[PBEsol] Sc4Au3In (space group R-3m), biaxial ε∥ = -1%, (10-10) plane (remark: without LO-TO splitting): highest zone-center phonon = 224 cm⁻¹
[SevenNet-l3i5 (machine-learned potential)] RbAgAlF6 (space group C2) (remark: doubtful; without LO-TO splitting): highest zone-center phonon = 513 cm⁻¹
[r2SCAN] HgYAuGa (space group F-43m) (remark: without LO-TO splitting): highest zone-center phonon = 157 cm⁻¹
[r2SCAN] MgCdSi2As4 (space group I-4), +1.2% uniaxial deformation along [110] (remark: without LO-TO splitting): highest zone-center phonon = 390 cm⁻¹
[r2SCAN] Tl3TeBr (space group C2/m), biaxial ε∥ = -1.5%, (100) plane (remark: without LO-TO splitting): highest zone-center phonon = 105 cm⁻¹
[PBEsol] Ga4Al2PSb5 (space group P3m1) (remark: without LO-TO splitting): highest zone-center phonon = 340 cm⁻¹
[PBEsol] Ta3Pd2 (space group I4/mmm), (001)-plane biaxial strain: +2%, cell clamped out of plane (remark: without LO-TO splitting): highest zone-center phonon = 175 cm⁻¹
[r2SCAN] Ga4NPAs2 (space group Pm) (remark: without LO-TO splitting): highest zone-center phonon = 556 cm⁻¹
[PBEsol] Pt2Ni4Al3Ge3 (space group I4/mmm) (remark: without LO-TO splitting): highest zone-center phonon = 315 cm⁻¹
[MACE-MPA-0 (machine-learned potential)] CsKCdO2 (space group C2/m) (remark: without LO-TO splitting): highest zone-center phonon = 395 cm⁻¹
[HSE06] BeZn2Te3 (space group Imm2) (remark: without LO-TO splitting): highest zone-center phonon = 450 cm⁻¹
[PBEsol] Mg2SeTe (space group R3m) (remark: without LO-TO splitting): highest zone-center phonon = 296 cm⁻¹
[HSE06] Ag2BiGaTe4 (space group I-4) (remark: without LO-TO splitting): highest zone-center phonon = 189 cm⁻¹
[HSE06] Li4Cl3Br (space group Pm-3m), +1.2% biaxial strain in the (001) plane (remark: without LO-TO splitting): highest zone-center phonon = 300 cm⁻¹
[HSE06] CaAu2Si2 (space group I4/mmm) (remark: without LO-TO splitting): highest zone-center phonon = 457 cm⁻¹
[HSE06+D3(BJ)] ZrSn2S5Se (space group P3m1), biaxial ε∥ = -0.8%, (0001) plane (remark: without LO-TO splitting): highest zone-center phonon = 377 cm⁻¹
[r2SCAN] 3R-copper indium oxide, -0.75% uniaxial deformation along [11-20] (remark: without LO-TO splitting): highest zone-center phonon = 672 cm⁻¹; vs experiment: unstrained CuInO2 (3-layer polytype, R-3m): highest zone-centre phonon 678 cm⁻¹ (powder, Raman)
[HSE06] ZnSe (zinc selenide) (space group R3m), biaxial ε∥ = -1%, (0001) plane (remark: without LO-TO splitting): highest zone-center phonon = 239 cm⁻¹; vs experiment: unstrained ZnSe (zincblende, F-43m): highest zone-centre phonon 207 cm⁻¹ (Raman scattering)
[PET-MAD-S 1.6 (machine-learned potential)] B2 PdAl (space group Pm-3m), +2.4% biaxial strain in the (001) plane, other dimensions held (remark: without LO-TO splitting): highest zone-center phonon = 211 cm⁻¹
[r2SCAN] Rb2VCl3F (space group Immm), +2.4% [001] uniaxial strain, lateral dimensions fixed (remark: not the ground state; without LO-TO splitting): highest zone-center phonon = 358 cm⁻¹
[AM05] Pd3Ga (space group Pm-3m) (remark: without LO-TO splitting): highest zone-center phonon = 231 cm⁻¹
[rVV10] CuAlSe2 (copper aluminum diselenide) (space group P4_2/m) (remark: without LO-TO splitting): highest zone-center phonon = 406 cm⁻¹
[r2SCAN] Hg2Zn2S3Se (space group R3m) (remark: without LO-TO splitting): highest zone-center phonon = 322 cm⁻¹
[PBEsol] CdZnTe2 (space group Pmm2) (remark: without LO-TO splitting): highest zone-center phonon = 188 cm⁻¹
[HSE06] Pd5Pb (space group R32) (remark: without LO-TO splitting): highest zone-center phonon = 188 cm⁻¹
[PBEsol] LiSe (space group Cmce) (remark: without LO-TO splitting): highest zone-center phonon = 302 cm⁻¹
[PET-MAD-S 1.6 (machine-learned potential)] BaCdAl2Si (space group Imm2) (remark: without LO-TO splitting): highest zone-center phonon = 331 cm⁻¹
[PET-MAD-S 1.6 (machine-learned potential)] AlGeO3 (space group P-31m) (remark: without LO-TO splitting): highest zone-center phonon = 791 cm⁻¹
[PBEsol] K2PdO2 (space group Immm) (remark: without LO-TO splitting): highest zone-center phonon = 516 cm⁻¹
[PBEsol] HgMoO4 (mercury(II) molybdate) (space group C2/c), +0.8% uniaxial deformation along [100] (remark: without LO-TO splitting): highest zone-center phonon = 908 cm⁻¹
[MACE-MPA-0 (machine-learned potential)] Hf2InN (space group R-3m) (remark: without LO-TO splitting): highest zone-center phonon = 353 cm⁻¹
[r2SCAN] YBaCuFeO5 (space group P4mm), +2% uniaxial deformation along [001] (remark: not the ground state; without LO-TO splitting): highest zone-center phonon = 627 cm⁻¹; vs experiment: unstrained YBaCuFeO5 (alloy, P4/mmm): highest zone-centre phonon 675 cm⁻¹ (300 K, Raman)